TaSe₂, 2D sheet
functional: PBE
remark: without LO-TO splitting
highest zone-center phonon: 259 cm⁻¹

In₃GaSe₄ (No. 156), uniaxially strained by +1% along [0001]
functional: PET-OMAD-S+D3(BJ) (machine-learned potential)
remark: without LO-TO splitting
highest zone-center phonon: 261 cm⁻¹

4H-Au
functional: PET-OMat-S (machine-learned potential)
remark: without LO-TO splitting
highest zone-center phonon: 135 cm⁻¹

CsCdSb (No. 129)
functional: PET-OMAD-S (machine-learned potential)
remark: without LO-TO splitting
highest zone-center phonon: 135 cm⁻¹

WMoS4, sheet, on the lattice of WMoSe4
functional: Stillinger-Weber (force field)
remark: without LO-TO splitting
highest zone-center phonon: 494 cm⁻¹

alpha′-Ag3In (Pm-3m), +1.5% biaxial strain in the (110) plane
functional: revPBE+D3(BJ)
remark: without LO-TO splitting
highest zone-center phonon: 174 cm⁻¹

IrNi₃CuAl₅ (No. 99)
functional: SevenNet-0 (machine-learned potential)
remark: without LO-TO splitting
highest zone-center phonon: 345 cm⁻¹

B3 ZnO
functional: PBE
remark: without LO-TO splitting
highest zone-center phonon: 361 cm⁻¹
experiment: ZnO (P63mc): highest zone-centre phonon 552 cm⁻¹ (the silent B1 mode, at 10 K, by inelastic neutron scattering, on a single crystal)

LiCu2 (P-3m1), on the lattice of LiAg2
functional: r²SCAN
remark: without LO-TO splitting
highest zone-center phonon: 161 cm⁻¹

CsCl-type LiHg (Pm-3m), +0.75% uniaxial strain along [110]
functional: PBEsol
remark: without LO-TO splitting
highest zone-center phonon: 282 cm⁻¹

Ga₂PAs (No. 115), (100) biaxial strain, ε_∥ = +1%, ε_⊥ = 0
functional: PBEsol
remark: without LO-TO splitting
highest zone-center phonon: 350 cm⁻¹

Na2Al2SiSb (P4mm)
functional: PET-OMat-S (machine-learned potential)
remark: without LO-TO splitting
highest zone-center phonon: 310 cm⁻¹